First-principles data

Q: What does r²SCAN give for SrMgAu5 (I-4m2, no. 119)?
A: The bulk modulus K is 94 GPa.

Task: estimate the r²SCAN result for YMoMnSi2 (I-4m2).
Answer: μ_Y -0.10 Bohr magnetons, μ_Mo -0.18 Bohr magnetons, μ_Mn 3.27 Bohr magnetons and μ_Si -0.04 Bohr magnetons

Q: What does r²SCAN give for Ta3RhAl2C (Fd-3m)?
A: The average QTAIM charge of Ta is 1.06 e, the average QTAIM charge of Rh is -3.57 e, the average QTAIM charge of Al is 1.27 e and the average QTAIM charge of C is -2.13 e.

Task: estimate the r²SCAN result for Mn2FeCuN (P4/mmm, no. 123).
Answer: small-sphere absorption in water over the 400–700 nm range 16 μm²/μm³ and small-sphere absorption in water over the 700–1350 nm range 6.4 μm²/μm³

Task: estimate the r²SCAN result for Sr2RhF7 (P21/c).
Answer: average QTAIM charge of Sr 1.74 e, average QTAIM charge of Rh 1.65 e and average QTAIM charge of F -0.73 e

Q: What does r²SCAN give for Y2Mg2Ni15 (R-3m, no. 166)?
A: The Fermi-level DOS projected onto Y 4d orbitals (per eV per Y atom) is 0.33 and the Fermi-level DOS projected onto Ni 3d orbitals (per eV per Ni atom) is 0.86.

Task: estimate the r²SCAN result for Cu5Au2Zn (I4/mmm, no. 139).
Answer: real relative permittivity (n² − k²) at 633 nm -14 and ε″(633 nm) 5.6

Q: What does r²SCAN give for the 193Ir Mössbauer spectrum of Ti2RhIr (Cmcm)?
A: The Ir Mössbauer shift δ (w.r.t. Ir metal) is 2.06 mm/s.

Q: What does r²SCAN give for RbScW2O8 (P-3m1)?
A: The effective mass of conduction electrons within the a–b plane is 0.97 m₀ and the electron effective mass along [001] is 5.1 m₀.

Q: What does r2SCAN+rVV10 give for Pb3AtBr5 (C2/m, no. 12)?
A: The average volume of lead atoms by Bader partitioning is 26.3 Å³, the average volume of astatine atoms by Bader partitioning is 55.2 Å³ and the average volume of bromine atoms by Bader partitioning is 42.6 Å³.

Experimentally, EuTiO3 (I4/mcm) has a saturation moment per atom of 1.386 μB (powder, in a saturating field, 1.3 K, saturation magnetisation above 1.4 T).
Q: What does r²SCAN give for EuTiO3 (I4/mcm)?
A: The net magnetization is 0.00 Bohr magnetons per atom.

Task: estimate the r2SCAN+rVV10 result for CrTeS4 (P2/m).
Answer: net magnetization 0.00 Bohr magnetons per atom

Task: estimate the r²SCAN result for PdPtAuSn (I-4m2, no. 119).
Answer: average volume of palladium atoms by Bader partitioning 15.8 Å³, average volume of platinum atoms by Bader partitioning 18.7 Å³, average volume of gold atoms by Bader partitioning 17.8 Å³ and average volume of tin atoms by Bader partitioning 15.3 Å³

Q: What does r²SCAN give for Lu2FeGa8 (P4/mmm)?
A: The largest spin magnetic moment in an atom-centered sphere is 1.95 Bohr magnetons.

Task: estimate the r²SCAN result for Li3YNp2Se6 (C2/m).
Answer: E_VBM − E_VBM(opposite spin) 1.54 eV and energy of the other spin channel's band edge above the conduction band minimum 0.41 eV

Task: estimate the r2SCAN+U+rVV10 result for Fe2InI6Cl2 (P1).
Answer: m* of holes at 11° from the a-axis 0.72 m₀, hole effective mass m_h* at 11° from the b* axis 1.7 m₀ and hole effective mass at 2° from the normal to the ab plane 24 m₀